| formula | space group | case | experimental value | functional | remark | result |
|---|---|---|---|---|---|---|
| Ru | P63/mmc | (4-1-30) surface, unreconstructed, terrace ending in a close pair of planes, vicinal to (10-10), second lowest-energy edge termination in PBEsol, whose least coordinated atom is Ru with 5 neighbours | Ru (hcp, P63/mmc): work function 4.7 eV | DFT-PBEsol | not checked against measurements | E_vac − EF 4.52 eV |
| IrSi (0 0 1) | #62 | outer planes as cut: Ir/Ir/Si/Si at depths of 0.0/0.6/1.4/2.3 Å, axes: 5.6 × 3.3 × 6.3 Å | IrSi (Pnma): work function 5.08 eV (photoemission in UHV) | rev-vdW-DF2 | not checked against measurements | E_vac − EF 5.09 eV |
| Mg-substituted Cu(100) with 25% Mg in the first atomic layer | - | - | - | DFT-PBEsol | the added element's arrangement is assumed | E_vac − EF 4.03 eV |
| WAl5 (0001) | #182 | outer planes as cut: Al3/Al2W/Al3/Al2W at depths of 0.0/2.2/4.4/6.6 Å | - | rev-vdW-DF2 | not checked against measurements | E_vac − EF 4.47 eV |
| NbC | Fm-3m | (111) surface, 15.5 Å slab, with a stepped cut in a cell of 6.34 × 6.34 Å at 60° | - | DFT (r2SCAN) | - | E_vac − EF (the lower of its 2 distinct values) 2.03 eV; E_vac − EF (the higher of its 2 distinct values) 4.81 eV |
| WSi2 (1 1 2) | #139 | outer planes as cut: Si/W/Si/Si at depths of 0.0/0.7/1.3/2.0 Å, axes: 3.2 × 3.2 × 7.9 Å | WSi2 (I4/mmm): work function 4.7 eV (300 K) | RPBE//rev-vdW-DF2 | not checked against measurements | E_vac − EF 4.61 eV |
| ZrSi2 (1 1 0) | #63 | outer planes as cut: Zr/Zr/Si/Si at depths of 0.0/0.8/1.3/2.0 Å, axes: 3.7 × 14.8 × 3.7 Å | ZrSi2 (Cmcm): work function 3.9 eV | rev-vdW-DF2 | not checked against measurements | E_vac − EF 3.62 eV |
| TiSi2 | Fddd | (110) surface, outer planes as cut: Si2/Si2/Ti2/Si2 at depths of 0.0/0.7/1.4/2.1 Å, axes: 4.8 × 8.3 × 8.5 Å | TiSi2 (Fddd): work function 3.95 eV | r2SCAN+rVV10//rev-vdW-DF2 | not checked against measurements | E_vac − EF 4.45 eV |
| bare Ir(111) | - | - | - | RPBE on r2SCAN+rVV10 geometries | - | E_vac − EF 5.35 eV |
| ZrAl3 (1 1 2) | #139 | outer planes as cut: Al2/Zr/Al/Al2 at depths of 0.0/0.6/0.7/1.3 Å, axes: 4.0 × 4.0 × 17.3 Å | ZrAl3 (phase not stated): work function 3.31 eV (1400 K, approximate) | rev-vdW-DF2 | not checked against measurements | E_vac − EF 4.30 eV |
| RuAl | #221 | (4 4 -1) surface plane, vicinal of (110), no reconstruction, 2nd-lowest-energy step termination at mid-range μ in PBEsol, lowest CN = 7 (Ru), Al step excess of −0.5 atoms per period over bulk and terrace contributions | - | RPBE on rescaled PBEsol geometries | not checked against measurements | E_vac − EF 4.58 eV |
| TiSi (2 0 1) | #62 | outer planes as cut: Si/TiSi/Ti/Ti at depths of 0.0/0.6/1.2/1.3 Å, axes: 6.5 × 3.6 × 5.0 Å | - | optB88-vdW//rev-vdW-DF2 | not checked against measurements | E_vac − EF 4.55 eV |
| TiN | Fm-3m | (5 -1 1) surface, unreconstructed, vicinal to (100), second lowest-energy edge termination in PBEsol at midway chemical potentials, whose least coordinated atom is Ti with 3 neighbours, with 0.5 fewer N atoms per period than the crystal and its terraces would have | - | RPBE on rescaled PBEsol geometries | not checked against measurements | E_vac − EF 3.12 eV |
| CoSi2 | - | (553) surface, fluorite structure, unreconstructed, terrace ending in a whole Si-Co-Si layer, vicinal to (111), third lowest-energy edge termination in PBEsol at midway chemical potentials, whose least coordinated atom is Co with 4 neighbours, with 1 fewer Si atom per period than the crystal and its terraces would have | - | r2SCAN+rVV10 on rescaled PBEsol geometries | not checked against measurements; run without spin, though a magnetic state lies lower | E_vac − EF 4.89 eV |
| PtSi | Pnma | (201) surface, outer planes as cut: Si/Pt/PtSi/PtSi at depths of 0.0/0.3/0.6/1.7 Å, axes: 5.7 × 3.6 × 6.0 Å | PtSi (Pnma): work function 4.97 eV | optB88-vdW//rev-vdW-DF2 | not checked against measurements | E_vac − EF 5.14 eV |
| Rh2Si (0 0 1) | #62 | outer planes as cut: Rh/Si/Rh/Rh at depths of 0.0/0.7/0.9/2.0 Å, axes: 5.5 × 3.9 × 7.4 Å | - | rev-vdW-DF2 | not checked against measurements | E_vac − EF 4.93 eV |